Simulation summary

When Sb at the Sn position in S8 Sn1 Ti2 Zr1 (P2/m) (1 in 4) is calculated with r²SCAN+D3(BJ)+SOC (remark: doubtful: it includes the strain energy of another functional's geometry), the substitution energy is 0.81 eV. We ran SG4 on As at the S position (next to 2 In, 3 Na and 1 Tl) in In1 Na2 S4 Tl1 (P2/m) (1 in 16) and found that its calculated largest gap near E$_{F}$ is 0.467 eV and its calculated electronic gap between occupied and empty levels is 0.000 eV. When Au at the Pt position in Co1 Cu1 Pt1 Ti1 (Pmmm) (1 in 8) is calculated with optB88-vdW, the density of states N(E) averaged over approximately E$_{F}$ ± 0.4 eV is 0.607 states/eV per atom. When NaNpCO5 (Pmn21) is calculated with MACE-MPA-0 (machine-learned potential), the average volume per atom is 14.9 A^3/atom. In experiments on it, the volume is 14.16 Å³/atom (diffraction). When Mg3 O8 V2 (R$\bar{3}$m) is calculated with PET-OMAD-S+D3(BJ) (machine-learned potential), the elastic constant C$_{44}$ is 75.99 GPa, the Poisson's ratio (Hill) is 0.257, the longitudinal wave velocity of the polycrystalline aggregate is 7.861 km s⁻¹, the polycrystalline transverse sound velocity is 4.499 km s⁻¹ and the Debye temperature Θ$_{D}$ from the average sound velocity is 675.4 K. When Li1 Na1 Po1 (P4/nmm) is calculated with DFT-HSE06, the calculated largest gap near E$_{F}$ is 1.908 eV and the calculated electronic gap between occupied and empty levels is 1.908 eV. We ran DFT-r2SCAN on a neutral Sn vacancy in La3 Pt2 Rh1 Sn3 (P31m) (27-atom cell) and found that its average outward relaxation of the first-neighbor shell around the defect is 0.026 Å and its max. displacement of host atoms is 0.216 Å. When Mg at the In position (site 1 of 2) in Al1 As4 Ga1 In2 (P3m1) (1 in 8) is calculated with PBEsol+D3(BJ) (remark: doubtful: it includes the strain energy of another functional's geometry), the substitution energy is -0.10 eV. When Ge3 Hf1 La1 (P6$_{3}$/mmc) is calculated with PET-MAD-S 1.6 (machine-learned potential), the modulus of rigidity (Hill average) is 52.40 GPa, the E$_{VRH}$ is 130.9 GPa, the elastic constant C$_{11}$ is 177.5 GPa, the elastic constant C$_{12}$ is 57.38 GPa, the elastic constant C$_{13}$ is 44.24 GPa and the elastic constant C$_{33}$ is 142.4 GPa. We ran DFT-r2SCAN on Au at the Hg position in Hg3 Y1 (P6$_{3}$/mmc) (1 in 18) and found that its substitution energy is -0.41 eV. We ran rev-vdW-DF2 on Ir5 Mo1(110) surface (C2/m) (10.4 Å film) and found that its density of states N(E) averaged over approximately E$_{F}$ ± 0.2 eV is 1.037 states/eV per atom. When Mg5 Pd4 Sn1(110) surface (P4/mmm) (4.4 Å film) is calculated with DFT-PBEsol, the E$_{vac}$ − E$_{F}$ is 3.96 eV. When Cu at the Ag position in Ag1 Ga1 La6 (C2/m) (1 in 4) is calculated with SevenNet-l3i5 (machine-learned potential) (remark: doubtful: it relaxed to a cell whose proportions differ from the given one's by over 8%), the substitution energy is 0.16 eV. We ran r²SCAN+rVV10 on B2 Mo1 Ni1(010) surface (P2$_{1}$/m) (7.6 Å film) and found that its surface formation energy is 3.61 J/m2. When Au3 Ge1 Sb1(010) surface (P$\bar{1}$) (12.4 Å film) is calculated with HSEsol, the calculated energy band gap is 0.00 eV. When Cd substituting for Mg in Mg2ScNi9 (R-3m) (1 in 6) is calculated with DFT-r2SCAN, the density of states N(E) averaged over approximately E$_{F}$ ± 0.4 eV is 0.871 states/eV per atom, the spin polarization near the Fermi level is -43.13 %, the net spin magnetization integrated over the cell is 9.933 Bohr magnetons and the largest on-site spin moment is 0.464 Bohr magnetons. We ran DFT-r2SCAN on Li at the Zn position (4-fold site) in O4 V1 Zn2 (Imma) (1 in 8) and found that its substitution energy is -0.71 eV. When an isolated sheet of Ga2 S1 Te1 (P$\bar{3}$m1) (2 layers) is calculated with r²SCAN+D3(BJ), the average electron effective mass is 0.19 m_0. When As at the Se position (site 3 of 4) in Re1 Se8 Ta3 (Imm2) (6.25% As) is calculated with rev-vdW-DF2 (remark: doubtful: the cells may differ in a second way, such as a distortion that only some of them made, so their differences needn't come from the stated change), the density of states N(E) averaged over approximately E$_{F}$ ± 0.4 eV is 0.390 states/eV per atom. When Au4 Cs1 Rb3(10$\bar{1}$0) surface (R$\bar{3}$m) (8.3 Å film) is calculated with DFT-HSE06, the calculated min. direct gap is 1.794 eV. When Ag1 Cu1 Pt4 (I$\bar{4}$m2) is calculated with rMS-RPBEl (remark: doubtful: it includes the strain energy of another functional's geometry), the mixing enthalpy with respect to Fd$\bar{3}$m Pt$_{2}$Ag and Fd$\bar{3}$m Pt$_{2}$Cu is 4.709 meV/atom. When Al1 Bi2 Ga1(110) surface (I$\bar{4}$2d) (6.7 Å film) is calculated with DFT-PBEsol (remark: doubtful), the E$_{vac}$ − E$_{F}$ is 4.50 eV. We ran MACE-MPA-0 (machine-learned potential) on B4 La2 Mn1 Rh4 (C2/m) and found that its bulk modulus B$_{0}$ is 162 GPa. We ran DFT-r2SCAN on a neutral Y-on-In antisite in In1 Pd4 Sc2 Y1 (R$\bar{3}$m) (32-atom cell) and found that its density of states N(E) averaged over approximately E$_{F}$ ± 0.4 eV is 0.572 states/eV per atom. When Pb1 S2 Sn1(010) surface (C2/m) (6.2 Å film) is calculated with DFT (LDA) (remark: doubtful: it includes the strain energy of another functional's geometry), the surface formation energy is 0.62 J/m2. When Co3 Fe1 Sc2 (R$\bar{3}$m) is calculated with PBEsol+DMFT, the long-time d-shell moment in the paramagnet (maximum over sites) is 1.439 Bohr magnetons and the maximum equal-time d-shell moment is 2.179 Bohr magnetons. We ran DFT-PBEsol on the (010) surface of Na2US3 (C2/m) (5.9 Å film) and found that its largest on-site spin moment is 1.747 Bohr magnetons. We ran DFT-r2SCAN on the (100) surface of Nb3N (Pnma) (11.0 Å film) and found that its E$_{vac}$ − E$_{F}$ is 3.61 eV. We ran DFT-HSE06 on a neutral Se vacancy (site 3 of 3) in MgZn7S5Se3 (Cm) (32-atom cell) and found that its calculated largest gap near E$_{F}$ is 2.503 eV and its calculated electronic gap between occupied and empty levels is 2.503 eV. When the (10-10) surface of SrTe (P63/mmc) (11.9 Å film) is calculated with DFT-PBEsol, the calculated min. direct gap is 1.684 eV. In experiments on bulk SrTe (Fm-3m), the smallest direct gap is 3.6 eV (optical spectroscopy). We ran DFT (LDA) on an isolated sheet of Hf5 S8 Se2 (C2/m) (2 layers) and found that its calculated min. direct gap is 0.924 eV. We ran MS-B86bl on Mg at the Bi position in Au1 Bi1 Pd1 Pt1 (F$\bar{4}$3m) (1 in 8) (remark: doubtful: it includes the strain energy of another functional's geometry) and found that its substitution energy is -1.25 eV.